First-principles data

LDA gives cubic InN a volume of 15.3 Å³ per atom. As measured, InN (P63mc) has a volume of 15.39 Å³/atom (diffraction).

PET-OMAD-S (machine-learned potential) gives Cd$_{3}$SeTe$_{2}$ in I$\bar{4}$m2, No. 119 a volume of 32.1 Å³ per atom.